r²SCAN gives CsCl-type TiBe a unit cell dimension a of 2.928 Å. Experiment gives TiBe (Pm-3m) a = 2.94 Å (B2, CsCl type, metastable phase, approximate stoichiometry).

r²SCAN gives D019 Al3Y (P63/mmc) a unit cell dimension a of 6.2972 Å and a unit cell dimension c of 4.5712 Å. When it is measured, a = 6.276, c = 4.582 Å.

LDA gives Li-Zr co-doped h-BN-like GaN (4.17% Li, 8.33% Zr of cation sites), constrained to be planar (σ = 0, single SQS configuration, Ga42Zr4Li2N48) (remark: not checked against measurements) an a-axis length of 3.323 Å and a c-axis length of 4.639 Å.

LDA gives rock-salt Ga0.75Sc0.25N doped with 16.7 at.% Lu (cation basis) (σ = 0, single SQS configuration, Ga28Sc12Lu8N48) (remark: not checked against measurements) an a-axis length of 4.351 Å.

r2SCAN+rVV10 predicts that wurtzite GaN with B on 4.17% of the cation sites ((0001) film at +2% biaxial strain, one quasi-random Ga46B2N48 cell) (remark: not checked against measurements) has an a-axis length of 3.214 Å and a c-axis length of 5.085 Å.

r²SCAN gives rock salt-type GaN:Li,Nb (12.5% Li, 12.5% Nb, relative to all cations) (σ = 0, single SQS configuration, Ga36Li6Nb6N48) (remark: not checked against measurements) an a-axis length of 4.266 Å.

r2SCAN+rVV10 predicts that perovskite CaHfO3 ((001) film at 0% biaxial strain, space group Pnma, pseudocubic axes a ≤ b) (remark: not checked against measurements; functionals give different space groups) has a unit-cell dimension a of 3.976 Å, a b of 3.976 Å, a cell length c of 3.980 Å, a V/Z of 62.89 Å3, an average M–X–M angle between connected octahedra of 146.1 deg and a largest cell-angle deviation Δθ_max from 90° of 1.9 deg.

RPBE predicts that NbPd2 (Immm, No. 71) has a unit cell dimension a of 2.8734 Å, a b of 3.9707 Å and a unit cell dimension c of 8.5304 Å.

r2SCAN+rVV10 gives perovskite SrTiO3:Ca (4 Ca_Sr per 8 f.u.) (one quasi-random cell, (001) film clamped to the lattice of SrRuO3, space group Pm, pseudocubic axes a ≤ b) (remark: not checked against measurements; for one orientation of the dopants) a unit-cell dimension a of 3.910 Å, a b of 3.910 Å, a cell length c of 3.817 Å and a V/Z of 58.35 Å3.

LDA gives Ruddlesden-Popper Ba4Hf3O10 (stress-free, space group I4/mmm, the ideal Ruddlesden-Popper cell's axes a ≤ b) (remark: this method missed its lab check; its symmetry isn't settled) a unit-cell dimension a of 4.125 Å, a b of 4.125 Å, a cell length c of 29.694 Å and a V/Z of 252.67 Å3.

GGA-PBEsol gives wurtzite AlN with Be on 16.7% of the cation sites and Ti on 16.7% of the cation sites (stress-free, one quasi-random Al32Be8Ti8N48 cell) (remark: not checked against measurements) an a-axis length of 3.117 Å and a c-axis length of 4.866 Å.

GGA-PBEsol gives wurtzite Al0.67Sc0.33N containing 16.7 at.% lanthanum relative to total cations ((0001)-oriented film at 0% biaxial strain, single Al24Sc16La8N48 special quasirandom structure) (remark: not checked against measurements) an a-axis length of 3.419 Å and a c-axis length of 5.129 Å.

LDA gives TiO2 in the rutile structure ((110) film strained 50% of the way to the lattice of SnO2, space group Ima2, the ideal rutile cell's axes a ≤ b) (remark: not checked against measurements; its symmetry isn't settled) a unit-cell dimension a of 4.557 Å, a b of 4.557 Å, a cell length c of 3.055 Å, a V/Z of 31.70 Å3 and a largest cell-angle deviation Δθ_max from 90° of 2.1 deg.

GGA-PBEsol predicts that rock-salt AlN doped with 20.8 at.% Sc (cation basis) (σ = 0, single SQS configuration, Al38Sc10N48) has an a-axis length of 4.151 Å.

LDA predicts that wurtzite Al0.67Sc0.33N with La on 8.33% of the cation sites (stress-free, one quasi-random Al28Sc16La4N48 cell) (remark: not checked against measurements) has an a-axis length of 3.308 Å and a c-axis length of 5.025 Å.

r²SCAN gives layered hexagonal (held flat) GaN with Sc on 8.33% of the cation sites (clamped to the wurtzite phase's (0001) plane at +2% biaxial strain, one quasi-random Ga44Sc4N48 cell) (remark: not checked against measurements) an a-axis length of 3.277 Å and a c-axis length of 4.861 Å.

GGA-PBEsol predicts that polar orthorhombic (Pca21) ZrO2 with Ce on 6.25% of the cation sites ((001) film at +3% biaxial strain, one quasi-random Zr30Ce2O64 cell) (remark: not checked against measurements) has an a-axis length of 5.432 Å, a lattice parameter b of 5.229 Å and a c-axis length of 5.010 Å.

r2SCAN+rVV10 predicts that ZrO2 (polar orthorhombic Pca2₁) doped with Ga on 6.25% of the cation sublattice and charge-balanced by vacancies on 1.56% of O sites ((001)-oriented film at +1% biaxial strain, single Zr30Ga2O63 special quasirandom structure) (remark: not checked against measurements) has an a-axis length of 5.314 Å, a lattice parameter b of 5.101 Å and a c-axis length of 5.049 Å.

r2SCAN+rVV10 predicts that wurtzite GaN with Sc on 33.3% of the cation sites ((0001) film at +2% biaxial strain, one quasi-random Ga32Sc16N48 cell) (remark: not checked against measurements) has an a-axis length of 3.365 Å and a c-axis length of 5.073 Å.

LDA predicts that La-doped layered hexagonal AlN (16.7% of cation sites, layers held flat) (εxx = εyy = +2% referred to the wurtzite phase's (0001) plane, one SQS realization, Al40La8N48) (remark: not checked against measurements) has an a-axis length of 3.289 Å and a c-axis length of 4.746 Å.

r²SCAN gives LuNiC2 (Amm2, No. 38) (cell setting with a < b < c) (remark: the lattice has imaginary phonons at 295 K in one or more functionals) a unit cell dimension a of 3.461 Å, a b of 4.456 Å and a unit cell dimension c of 5.923 Å. Experiment gives it a = 3.447, b = 4.473, c = 5.979 Å (orthorhombic CeNiC2-type, Amm2 setting, powder XRD, on the paper's own axes).

r²SCAN predicts that hcp calcium has a unit cell dimension a of 3.9343 Å and a unit cell dimension c of 6.4772 Å. Measurements on it find a = 3.99 Å (hcp, Mg type).

r²SCAN gives MoAl5 (P6_322, No. 182) a unit cell dimension a of 4.873 Å and a unit cell dimension c of 8.833 Å. As measured, MoAl5 (P6322) has a = 4.912, c = 8.86 Å (diffraction).

LDA predicts that HfO2 (polar orthorhombic Pca2₁) doped with Al on 18.8% of the cation sublattice and charge-balanced by vacancies on 4.69% of O sites (σ = 0, single SQS configuration, Hf26Al6O61) (remark: not checked against measurements; the polar phase is strongly distorted) has an a-axis length of 5.135 Å, a lattice parameter b of 4.918 Å and a c-axis length of 4.969 Å.